Computed values

When BeMnVO7 (P21) is calculated with GGA-PBE, the net magnetization is 0.00 μB per atom.
When cubic VMnFeAl (F-43m) is calculated with r²SCAN, the net magnetization is 1.02 μB per atom. When it is measured, the saturation moment per atom is 0.21 μB (quaternary Heusler with Fe/Mn disorder, 3 K, isothermal magnetization).
When orthorhombic Re2BeSi3 (C222) is calculated with r²SCAN, the net magnetization is 0.00 μB per atom.
When orthorhombic BaMgPoTe (I2_12_12_1) is calculated with HSEsol, the net magnetization is 0.00 μB per atom.
We ran r²SCAN on K2RuSbO6 (R-3) and found that its net magnetization is 0.00 μB per atom.
When rhombohedral LuY2SbO6 (R3) is calculated with HSE, the net magnetization is 0.00 μB per atom.
We ran GGA-PBE on tetragonal K2Ag4Se3 (P-4m2) and found that its net magnetization is 0.00 μB per atom.
When trigonal AsI3 (arsenic(III) iodide) (P-3) is calculated with r2SCAN+D4, the net magnetization is 0.00 μB per atom.
When monoclinic MnSO3·H2O (C2) is calculated with r2SCAN+U, the net magnetization is 0.00 μB per atom.
When MgGa2Se4 (I-4) is calculated with HSE, the net magnetization is 0.00 μB per atom.
We ran r²SCAN on NaAg4GaO4 (C2221) and found that its net magnetization is 0.00 μB per atom.
We ran r²SCAN on rhombohedral ZrSn(BO3)2 (R-3) and found that its net magnetization is 0.00 μB per atom.
When tetragonal Lu2Ti2O5Se2 (I4/mmm) is calculated with r²SCAN, the net magnetization is 0.00 μB per atom.
We ran r²SCAN on tetragonal IrIn4 (P4/mmm) and found that its net magnetization is 0.00 μB per atom.
We ran r²SCAN on tetragonal NiBe2 (I4/mmm) and found that its net magnetization is 0.12 μB per atom.
When K4YAc6Cl25 (Pm) is calculated with HSEsol, the net magnetization is 0.00 μB per atom.
We ran r²SCAN on Sc(OH)2Br (C2/m) and found that its net magnetization is 0.00 μB per atom.
We ran rev-vdW-DF2 on La2AsP2 (P4/nmm) and found that its net magnetization is 0.00 μB per atom.
When tetragonal TiOsSb (P4/nmm) is calculated with r2SCAN+rVV10, the net magnetization is 0.00 μB per atom.
We ran r2SCAN+D4 on monoclinic ThTeI2 (C2/m) and found that its net magnetization is 0.00 μB per atom.
We ran r2SCAN+U on Na2Mn(CO3)2 (R-3) and found that its net magnetization is 0.00 μB per atom.
We ran r2SCAN+U on K2MnV2O7 (R-3m) (remark: the magnetic order is undecided) and found that its net magnetization is 0.42 μB per atom.
We ran r²SCAN on tetragonal LaIn7 (P4/mmm) and found that its net magnetization is 0.00 μB per atom.
We ran r²SCAN on zinc-blende GeC (F-43m) and found that its net magnetization is 0.00 μB per atom.